First-principles data

GGA-PBEsol run on Br1 K3 O1 (space group P4/mbm) finished: volume = 27.5 Å³ per atom
MACE-MPA-0 (machine-learned potential) run on intermetallic ScHfRuCo (space group F4̄3m) finished: volume = 16.1 Å³ per atom
r²SCAN run on intermetallic Ba₄Mg₄Al₃Ga (space group I4mm) finished: density of states within about 0.4 eV of the Fermi energy = 0.699 states/eV per atom, energy of mixing ΔE_mix (reference states: BaMgGa and BaMgAl, both in space group P4/nmm) = 0.932 meV per atom
GGA-PBEsol run on Ba1 C1 F2 O3 Zn1 (space group P6₃/m), B substituting for C (BC), 25% B substitution finished: total spin moment per cell = 0.993 μ_B, largest atomic spin magnetic moment = 0.176 μ_B
HSE06 run on intermetallic Zr₂MoFe₃ (space group R3̄m), Y substituting for Zr (YZr), 1 of 12 replaced (remark: doubtful: it includes the strain energy of another functional's geometry) finished: energy of substitution = 0.79 eV
r2SCAN+SOC run on SrHfO3 (space group Pnma) finished: calculated width of the largest electronic gap close to EF = 4.678 eV, calculated electronic gap between occupied and empty levels = 4.678 eV; vs experiment: SrHfO3 (Pnma): band gap 6.1 eV (film, spectroscopic ellipsometry)
GGA-PBEsol run on Hf4SbAsP2 (space group P-6m2) finished: volume = 19.1 Å³ per atom
WC run on intermetallic CoPd (space group P6̄m2), Ni substituting for Pd (NiPd) (site 1 of 2), 25% Ni substitution finished: density of states within about 0.4 eV of the Fermi energy = 1.095 states/eV per atom, near-EF spin polarization = -60.25 %, total spin moment per cell = 8.596 μ_B, largest atomic spin magnetic moment = 1.897 μ_B